Simulation summary

Formula; Space group; System; Method; Remark; Result; expt.
indium ruthenium cobalt carbide InRuCo2C; Cmmm; -; DFT (r2SCAN); -; "electronic density of states near the Fermi level (within about 0.4 eV) 0.485 states/eV per atom; spin polarization near EF -20.58 %; maximum site-projected spin moment 1.021 μB"; -
Na5H4F; C2/m; -; DFT (PBEsol); -; CBM effective mass 0.54 mₑ; -
In5PAs4; Imm2; (100) surface, 4.3 Å film; DFT (r2SCAN); -; electron affinity (EA) 3.47 eV; -
orthorhombic perovskite lead zirconium oxide; Pbam; -; DFT-LDA; doubtful: it includes the strain energy of another functional's geometry; ΔHf -2.84 eV atom⁻¹; -
Ti-Pd compound Ti2Pd3; Cmcm; (100) surface, 14.1 Å slab; DFT (r2SCAN); -; electronic density of states near the Fermi level (within about 0.2 eV) 1.034 states/eV per atom; -
AgGaSe2O8; C2/m; point defect Ag_Ga^{0}, 48-atom supercell, referenced to the pure elements; DFT-LDA; doubtful: it includes the strain energy of another functional's geometry; energy of formation 5.05 eV; -
strontium palladium silicide SrPd4Si2; P4_2/mnm; point defect V_Pd^{0}, 28-atom supercell, referenced to the pure elements; DFT (r2SCAN); -; energy of formation 1.99 eV; -
ZnSnBi2; I-42d; -; hybrid DFT (HSE06); -; electronic density of states near the Fermi level (within about 0.2 eV) 0.024 states/eV per atom; -
Ag2SnGeTe4; Fmm2; neutral H interstitial, 32-atom cell, from the pure elements; DFT (PBEsol); -; energy of formation 0.49 eV; -
Ca-La compound CaLa; -; (110) slab, around 10 Å thick, {100} surface in the parent cubic setting, substitutional Sr on the outermost Ca sites; DFT (PBEsol); -; work function Φ 2.74 eV; -
NbPt2; Immm; (100) surface, 7.0 Å film; hybrid DFT (HSE06); -; theoretical energy band gap 0.00 eV; -
Hf4Co7Ge3Si3; R3m; neutral Co-on-Ge antisite, 34-atom cell; DFT (r2SCAN); doubtful: the cells may be in different spin or electronic states, so their differences needn't come from the stated change; electronic density of states near the Fermi level (within about 0.4 eV) 0.273 states/eV per atom; -
Ba3ZnN2O; P4/mmm; -; M08-SO; -; "theoretical widest band gap in the vicinity of the Fermi level 3.101 eV; theoretical HOMO-LUMO energy gap ΔEHL 3.101 eV"; -
high quartz (silicon(IV) oxide); -; -; SG4; -; cell volume per atom 13.8 Å³ per atom; volume 13.23 Å³/atom (diffraction)
Mg-Au-In compound Mg3Au2In; Pmc2_1; point defect Zn_In, 1/4 substitution; DFT (r2SCAN); -; electronic density of states near the Fermi level (within about 0.4 eV) 0.283 states/eV per atom; -
uranium ruthenium carbide U2RuC2; I4/mmm; (001) surface, 18.5 Å slab; PBEsol+SOC; -; "electronic density of states near the Fermi level (within about 0.2 eV) 1.838 states/eV per atom; maximum site-projected spin moment 0.904 μB; maximum on-site orbital magnetic moment (absolute value) 1.005 μB"; -